Computed values

We ran r2SCAN meta-GGA on ScGaN2 (R-3m) (at 2.5 GPa) and found that its V/N is 10 Å3/atom.

When PbSnO3 (Cmcm) is calculated with HSE06 hybrid DFT, the lowest optical phonon frequency at Γ (imaginary shown as negative) is 51.29 cm^-1.

We ran r²SCAN+SOC on Mg3PtPd2 (P4/mmm) and found that its V/N is 16 Å3/atom.

When MgCdHgZnSe4 (Pm) is calculated with MACE-MPA-0 (machine-learned potential), the bulk modulus is 44 GPa.

We ran B1WC on Mg4ZnSe5 (R3m) and found that its calculated minimum direct band gap is 2.924 eV.

We ran HSE06 hybrid DFT on WC-type MoP (+1% biaxial strain parallel to (11-20)) and found that its V/N is 14 Å3/atom. Measurements on unstrained MoP (P-6m2) find a volume of 14.35 Å³/atom (diffraction).

We ran DFT (PBEsol) on Na3TeF (Pm-3m) ([111] axis strained uniaxially by +3.6%) and found that its V/N is 21 Å3/atom.

We ran DFT (PBEsol) on Mg2Ni (I4/mcm) (remark: doubtful) and found that its electronic DOS in a window of about ±0.2 eV centered on the Fermi energy is 0.333 states/eV per atom.

We ran PBEsol+DMFT on infinite-layer SrCuO2 ([100] axis strained uniaxially by +0.75%) and found that its maximum long-time d-shell magnetic moment in the paramagnetic phase is 0.149 Bohr magnetons, its largest instantaneous d-electron local moment is 0.746 Bohr magnetons and its quasiparticle mass renormalisation is 1.553.

We ran WC on Mg2CdC3N6 (C2/m) (remark: doubtful: it includes the strain energy of another functional's geometry) and found that its formation energy is -0.5 eV atom⁻¹.

We ran DFT (PBEsol) on Li6S2Se (I4/mmm) and found that its length of lattice vector a is 4.064 angstrom, its cell length c is 17.29 angstrom, its theoretical density is 2.148 g/cm³ and its average distance from each atom to its closest neighbor is 2.478 angstrom.

When Pb6S2Se3Te (C2/m) is calculated with HISS+SOC (remark: doubtful: the gap is so narrow that the bands may be crossed or inverted), the calculated electronic band gap is 0.1 eV.

We ran r2SCAN meta-GGA on Hf4PtPd (P4/mmm) ([001] axis strained uniaxially by -1.2%) (remark: without LO-TO splitting) and found that its highest-frequency Γ mode without LO–TO splitting is 178 cm^-1.

We ran DFT-LDA on BaSrMgIn (F-43m) and found that its electronic DOS in a window of about ±0.2 eV centered on the Fermi energy is 0.906 states/eV per atom and its mean carrier speed at the Fermi energy is 3.590 10⁵ m/s.

We ran r2SCAN meta-GGA on HfZrGe2O8 (I-4m2) (+0.8% biaxial strain in the (100) plane) and found that its E_strain is 2.264 meV/atom and its average of the two in-plane principal stresses (tension taken as positive) is 3.823 GPa.

We ran HSE06 hybrid DFT on MgAgAs-type ScAuSn (external pressure of 8 GPa) and found that its V/N is 21 Å3/atom. As measured, ScAuSn (F-43m) at ambient pressure has a volume of 22.04 Å³/atom (diffraction).

When LaIrAs (I4_1md) (+2% biaxial strain parallel to (100)) is calculated with HSE06 hybrid DFT, the electronic DOS in a window of about ±0.2 eV centered on the Fermi energy is 0.382 states/eV per atom, the E_strain is 4.667 meV/atom and the average of the two in-plane principal stresses (tension taken as positive) is 2.369 GPa.

When Ba2Ag2Al (Immm) (in the unit cell of Sr2Ag2Al) is calculated with HSE06 hybrid DFT, the calculated electronic band gap is 0.0 eV.

When MoPd4 (R-3m) (-1.5% biaxial strain parallel to (0001)) is calculated with SevenNet-0 (machine-learned potential) (remark: without LO-TO splitting), the highest-frequency Γ mode without LO–TO splitting is 226 cm^-1.

We ran DFT (PBEsol) on PdCu6Zn (P4/mmm) (remark: without LO-TO splitting) and found that its highest-frequency Γ mode without LO–TO splitting is 248 cm^-1.

We ran SevenNet-0 (machine-learned potential) on Ag3NbS2TeSe (Cm) (-2% biaxial strain parallel to (001)) and found that its V/N is 29 Å3/atom.

When Be2HgZnSe4 (P3m1) is calculated with r²SCAN+D4 (remark: doubtful: it includes the strain energy of another functional's geometry), the formation energy is -0.6 eV atom⁻¹.

We ran DFT (PBEsol) on BaPdO3 (P63mc) and found that its conduction-band effective mass is 1.50 mₑ.

We ran r2SCAN meta-GGA on Na2LiAg3C6 (R32) ([11-20] axis strained uniaxially by +0.75%) (remark: without LO-TO splitting) and found that its highest-frequency Γ mode without LO–TO splitting is 2011 cm^-1.

When In3AsS3 (Cm) ([001] axis strained uniaxially by +4.5%) is calculated with r2SCAN meta-GGA, the E_strain is 8.436 meV/atom and the uniaxial stress σ (positive in tension) is 2.144 GPa.

We ran PET-OMat-S (machine-learned potential) on Li2SrSe2 (P-3m1) and found that its GH is 25.94 GPa, its Young's modulus (Voigt–Reuss–Hill average) is 63.00 GPa, its elastic constant C11 is 69.27 GPa, its elastic constant C12 is 20.18 GPa, its elastic constant C13 is 19.04 GPa and its elastic constant C33 is 75.76 GPa.

When Hf2CuH2 (I4/mmm) is calculated with SevenNet-0 (machine-learned potential) (remark: doubtful: it relaxed to a cell whose proportions differ from the given one's by over 8%), the elastic constant C44 is 33.39 GPa, the Voigt-Reuss-Hill Poisson ratio ν_VRH is 0.417, the isotropic aggregate VP is 3.547 km/s, the polycrystalline shear wave velocity is 1.340 km/s and the Debye temperature ΘD from the average sound velocity is 197.2 K.

We ran rMS-RPBEl on SrRhSn (P4/nmm) ([110] axis strained uniaxially by +3%) and found that its V/N is 27 Å3/atom.

We ran r2SCAN meta-GGA on Li3CeBi2 (P-3m1) and found that its formation energy is -0.8 eV atom⁻¹.

When Sn2PbGeSe8 (P2/m) (+3% shear deformation between [100] and [010]) is calculated with rev-vdW-DF2, the electronic DOS in a window of about ±0.4 eV centered on the Fermi energy is 0.550 states/eV per atom.

We ran PET-MAD-S 1.6 (machine-learned potential) on In2Ga3AlN6 (P3m1) and found that its V/N is 13 Å3/atom.

When KBrF2 (P6_3/mmc) is calculated with DFT (PBEsol), the conduction-band effective mass is 1.04 mₑ.